Calculated properties

We ran r2SCAN meta-GGA on an Al-for-Ge substitution in hexagonal Co₆SiGe₂ [P6̄2m] (sublattice concentration 1/6) (remark: doubtful) and found that its net μ_spin per cell is 22.13 μB.

We ran HSE12s on an Ir-for-Co substitution (site 2 of 3) in tetragonal Ti₂Co₃Ni₄Al₅ [P4mm] (with 16.7% iridium) and found that its electronic DOS in a window of about ±0.4 eV centered on the Fermi energy is 0.358 states/eV per atom.

When a (11-20) film of Sr₂AsI (roughly 9 angstroms thick, using the ordered phase's crystallographic axes) is calculated with DFT (PBEsol), the ionization energy is 3.52 eV.

When a neutral Ca interstitial in BaCaZnS3 [Cmcm] (36-atom cell) is calculated with r2SCAN meta-GGA (remark: doubtful), the net μ_spin per cell is 0.251 μB and the maximum site-projected spin moment is 0.021 μB.

We ran HSE06 hybrid DFT on a (010)-oriented surface of orthorhombic Ag₂CrGaF₈ [Cmmm] (7.6 Å thick) and found that its magnetic moment per atom is 0.25 μ_B/atom.

When the (001) surface of SnGe5 [P21/m] (10.1 Å film, hydrogen-capped) is calculated with r²SCAN+rVV10 (remark: doubtful: it includes the strain energy of another functional's geometry), the E_surf with the bulk solid and H₂ molecules as reference states is 0.408 J m⁻².

We ran GAM on a neutral Al vacancy in V7Al [Cmmm] (32-atom cell) and found that its electronic DOS in a window of about ±0.4 eV centered on the Fermi energy is 1.332 states/eV per atom.

We ran DFT-LDA on a Bi-for-Ga substitution in delafossite copper gallium oxide [R3̄m] (with 14.3% bismuth) and found that its calculated widest DOS gap near the Fermi level E_F is 1.289 eV and its calculated HOMO-LUMO energy gap ΔE_HL is 1.289 eV. Measurements on undoped CuGaO2 (R-3m) find a band gap of 2.55 eV (powder, optical absorption).

When rhombohedral Ag₂SnGeBr₆ [R3] is calculated with GW (G0W0 from PBE), the calculated widest DOS gap near the Fermi level E_F is 3.681 eV and the calculated HOMO-LUMO energy gap ΔE_HL is 3.681 eV.

When NiPt3Si4 [Pm] is calculated with PET-OMat-S (machine-learned potential), the transverse sound velocity v_t of the polycrystalline aggregate is 2.434 km s⁻¹ and the Debye temperature from elastic constants is 333.0 K.

When a (100)-oriented surface of tetragonal YPdAuAg [I4̄m2] (8.3 Å thick) is calculated with r2SCAN meta-GGA, the specific surface energy is 1.17 J m⁻².

We ran HSE06 hybrid DFT on orthorhombic Sr₂ZnO₃ [Immm] and found that its cell parameter a is 3.480 Å, its b-axis length is 3.975 Å and its c is 12.96 Å.

We ran DFT (PBEsol) on cubic CsRbNb₂N₄ [F4̄3m] (remark: doubtful) and found that its hole conductivity effective mass (directional harmonic mean) is 0.473 m₀.

When tetragonal ScNbSi [I4/mmm] is calculated with SevenNet-0 (machine-learned potential), the C44 is 45.94 GPa, the Poisson's ratio (Hill) is 0.393, the polycrystalline longitudinal sound velocity is 5.758 km s⁻¹, the transverse sound velocity v_t of the polycrystalline aggregate is 2.422 km s⁻¹ and the Debye temperature from elastic constants is 307.7 K.

We ran DFT (PBEsol) on a Hg-for-Na substitution in monoclinic Cs₂NaLi₃As₂ [Pm] (sublattice concentration 1/4) (remark: doubtful) and found that its net μ_spin per cell is 0.248 μB and its maximum site-projected spin moment is 0.027 μB.

We ran r2SCAN meta-GGA on a (010)-oriented surface of monoclinic Hf₂CoSi₂ [C2/m] (3.8 Å thick) and found that its specific surface energy is 2.53 J m⁻².